[MS-B86bl] (100) tetragonal NpPd2Si2 surface (space group I4/mmm), 4.0 Å thick (remark: not the ground state): magnetic moment = 0.8 Bohr magnetons per atom
[HISS] (001) orthorhombic AgAsS surface (space group Pnma), 5.9 Å thick (remark: doubtful: it includes the strain energy of another functional's geometry): surface energy per unit area = 0.9 J/m2
[AM05] (11-20) rhombohedral KNbO3 surface (space group R-3), 10.9 Å thick (remark: doubtful: it includes the strain energy of another functional's geometry): surface energy per unit area = 0.4 J/m2
[HSE] orthorhombic Zr2TiSiO8 (space group Cmm2), substitutional Hf on the Zr site (site 1 of 2), 1 out of 8: a = 6.487 Å, unit-cell parameter b = 6.544 Å, lattice constant c = 6.094 Å, mean distance between the dopant and its 6 nearest neighbours = 2.069 Å, relative change in mean atomic volume = -0.088 %
[TM] hexagonal WRu5 (space group P-62m): calculated band gap = 0.0 eV
[GGA-PBEsol] tetragonal Ta5Rh (space group P4/mmm), substitutional Sn on the Ta site (site 2 of 3), 1 out of 20: ΔE_sub = -0.1 eV
[HSE] Ta3AlC2 MAX phase, substitutional Cd on the Ta site (3-fold site), 1 out of 24 (remark: doubtful: it includes the strain energy of another functional's geometry): ΔE_sub = 4.0 eV
[HISS] (100) tetragonal YGeS surface (space group I4/mmm), 5.6 Å thick (remark: doubtful: it includes the strain energy of another functional's geometry): surface energy per unit area = 1.2 J/m2
[PBE0] tetragonal ordered Hf0.5Ti0.5O2 (space group I41md): θ_D^el = 581.0 K
[optB88-vdW] (101) tetragonal La2Rh2Pd surface (space group P4/mbm), 3.4 Å thick (remark: doubtful: it includes the strain energy of another functional's geometry): surface energy per unit area = 1.2 J/m2
[GGA-PBEsol] VZnGa2, (100) surface slab, around 9 angstroms thick, outermost vanadium swapped out for titanium: magnetic moment = 0.1 Bohr magnetons per atom
[DFT-LDA] alpha-RuI3 (space group R-3), 2D sheet, 5 monolayers: calculated band gap = 0.0 eV
[HSEsol+SOC] monoclinic ordered GeS0.5Te0.5 (space group P21/m): calculated E_g (direct) = 1.106 eV
[HSE] cubic Ti3Sn (space group Pm-3m), substitutional Lu on the Ti site, 1 out of 24: DOS within ~0.4 eV of E_F = 0.889 states/eV per atom
[GGA-PBEsol] orthorhombic Ge8SiC (space group Imm2), neutral C vacancy, cell size N_atoms = 50: DOS within ~0.4 eV of E_F = 0.165 states/eV per atom
[GGA-PBEsol] orthorhombic BaH2TeO2F4 (space group Pmn21): calculated largest gap near E_F = 4.694 eV, calculated HOMO-LUMO gap = 4.694 eV [experiment: optical gap 5.9 eV]